Computed values

H4NBr phase IV | DFT (r2SCAN) | lattice constant a 4.010 angstrom | density 2.522 g/cm³ | average nearest-neighbor distance 1.268 angstrom | minimum distance between any two atoms 1.033 angstrom [experiment: a = 4 Å (diffraction); H4NBr (solid, Pm-3m): density 2.4314 g/cm³ (single crystal, 300 K)]
WMo2Si6 in C222 | DFT (r2SCAN) | lattice constant a 4.585 angstrom | b-axis lattice constant 7.936 angstrom | c lattice constant 6.586 angstrom
MnFe2Co in P2/m, nickel replacing iron (NiFe), 6.25% Ni | DFT-PBE | lattice constant a 2.463 angstrom | b-axis lattice constant 4.007 angstrom | c lattice constant 4.703 angstrom | average distance from the impurity site to the 8 nearest atoms 2.473 angstrom | change in cell volume per atom 0.301 %
rhombohedral CrCl3 in R-3 | rVV10 | lattice constant a 5.983 angstrom | c lattice constant 17.17 angstrom [experiment: a = 5.947, c = 17.26 Å (rhombohedral, powder, 100 K, hexagonal setting, neutron diffraction)]